Calculated properties

When AgBO2 in I-42d is calculated with r2SCAN+D4, the formation energy per atom is -1.62 eV/atom.
When marcasite-type ruthenium dinitride (under uniaxial strain of +4.5% in the [001] direction) is calculated with SCAN, the atomic volume is 9.2 Å^3/atom.
When K2Na2SeTe in P4mm, no. 99 is calculated with DFT (r2SCAN), the static dielectric constant ε0 is 8.4.
We ran hybrid DFT (HSE06) on scheelite calcium wolframate and found that its computed lowest direct band-gap energy E_dir is 5.830 eV.
When In2Ga2PSb3 in Cm is calculated with DFT (r2SCAN), the frequency of the lowest Γ-point optical mode (negative values denote imaginary frequencies) is 40.55 cm⁻¹.
We ran MEAM (force field) on alpha-titanium in P6_3/mmc, no. 194 (under uniaxial strain of -0.8% in the [1-100] direction) and found that its atomic volume is 17.6 Å^3/atom. Experimentally, unstrained Ti (P63/mmc) has a volume of 17.64 Å³/atom (diffraction).
When the Ta-W-Al compound Ta2W2Al in I4/mmm, no. 139 (constrained to the Ta2W2Cu lattice) is calculated with LDA (VWN), the computed electronic band gap is 0.00 eV.
When Zr4CN3 in Pm is calculated with hybrid DFT (HSE06), the computed electronic band gap is 0.00 eV.